formula; space group; case; measured; functional; theoretical electronic band gap [eV]
SmLaSb2Te2; P4mm; +1.5% biaxial strain in the (100) plane, other dimensions held; -; PBEsol; 0.00
BiRu2AsO6; R3; +1% biaxial strain in the (0001) plane; -; PBEsol; 0.00
Co2PBr; P3m1, No. 156; -; -; rev-vdW-DF2; 0.00
Sc2InGaN4 (scandium indium gallium nitride); R-3m, No. 166; -; -; PBEsol; 1.65
Y2Te2S; R-3m, No. 166; -; -; HSEsol; 0.64
Li2VSe2 (lithium vanadium selenide); P-4m2, No. 115; -; -; HSEsol; 0.00
InTe; P-6m2; -; InTe (I4/mcm): band gap = 0.22 eV (polycrystal, optical absorption); PBE; 0.21
BiP3Se2Te4; Imm2, No. 44; at 6 GPa; -; TPSS; 0.00
HfSnSe4 (hafnium tin selenide); I-4, No. 82; -; -; PBE0@PBE; 2.54
spinel magnesium gallate; -; +1.5% biaxial strain parallel to (001); -; PBE0@PBE; 5.88
WS3; P-421m; -; -; RPBE; 0.00
Nb2AsP; Pc, No. 7; at 3 GPa; -; PBE; 0.00
Nb-Au compound Nb3Au; Pm-3n, No. 223; -; band gap = 0 eV (a metal, no gap); PBEsol; 0.00
germanium diselenide; I-42d, No. 122; -; GeSe2 (amorphous): optical gap = 2.1 eV (298 K); HSE06@PBE; 2.45
Li2TaNbO6; R3; at 4 GPa; -; r2SCAN; 4.13
Sr3HfTi2O9 (strontium hafnium titanium oxide); P-3m1, No. 164; -1.5% biaxial strain parallel to (0001); -; HSE06; 3.78